DFT results

Crystal, Symmetry, Case, expt., Method, Remark, Result
NiIrCl6, C2, -4.5% uniaxial strain along [100], -, PBE+D3(BJ), -, net magnetic moment μ 0.13 μB/atom
Mo4S7Se, #156, (0001) in-plane biaxial strain of -1%, -, GFN1-xTB (tight binding), doubtful: it relaxed to a cell whose proportions differ from the given one's by over 8%, conduction-band effective mass 0.83 m_e
HfTa5C6, P-3m1, -, -, PET-OMAD-S (machine-learned potential), -, formation energy -0.76 eV/atom
InGaP2, P3m1, +1.2% biaxial strain in the (0001) plane, "unstrained InGaP2 (alloy, F-43m): highest zone-centre phonon 372 cm⁻¹ (infrared transmission)", PBEsol, without LO-TO splitting, maximum zone-center phonon frequency (no LO-TO splitting) 348 cm-1
cubic ReO3, Pm-3m, "+1.5% biaxial strain in the (110) plane, other dimensions held", -, TPSS, -, "average electron speed at the Fermi level 8.214 10⁵ m/s; strain energy per atom 9.907 meV atom⁻¹; average in-plane normal stress (+ tensile, − compressive) 8.034 GPa"
MgMnS2, R3m, -, -, SevenNet-0 (machine-learned potential), not the ground state, elastic tensor component C44 17.30 GPa; VRH Poisson's ratio 0.340; longitudinal wave speed c_L in a polycrystal 5.465 km s⁻¹; aggregate shear-wave velocity V_S 2.694 km s⁻¹; θ_D from the mean sound velocity 318.6 K
Cd2ZnSe2Te, #156, -, -, PBE, without LO-TO splitting, maximum zone-center phonon frequency (no LO-TO splitting) 205 cm-1
Pt4Ge3Si3, #187, -, -, rSCAN, -, calculated VBM–CBM gap 0.00 eV